Calculated properties

| compound | symmetry | method | result | experimental value |
|---|---|---|---|---|
| cubic perovskite LiBaF3 | - | HSE | calculated smallest direct gap 8.73 eV; density ρ 5.24 g/cm3; energy above the convex hull of competing phases 18 meV per atom | optical gap = 10.08 eV (single crystal, VUV absorption edge), density = 5.2 g/cm³ |
| PbMgGe2O6 | R-3 | HSE | calculated smallest direct gap 4.79 eV | - |